First-principles data

| Formula | Symmetry | Theory | Volume [Å³/atom] | experiment |
|---|---|---|---|---|
| KNaGdScS4 | P21/c | r2SCAN meta-GGA | 23.1 | - |
| Be2HgTe3 | Imm2 | r2SCAN meta-GGA | 26.2 | - |
| Zn2BeTe3 | Imm2 | HSE06 hybrid DFT | 26.6 | - |
| Cu2BeBS4 | I-42m | r2SCAN meta-GGA | 15.0 | - |
| Fe15Ti6Si7 | R-3 | r2SCAN meta-GGA | 11.2 | - |
| Pd4Lu5La2 | I4/mmm | r2SCAN meta-GGA | 23.9 | - |
| (SF3)(BF4) | I-42m | r2SCANh | 20.4 | (SF3)(BF4) (Pnma): volume 13.77 Å³/atom (diffraction) |
| InKSb4 | Pnma | r2SCAN meta-GGA | 35.9 | - |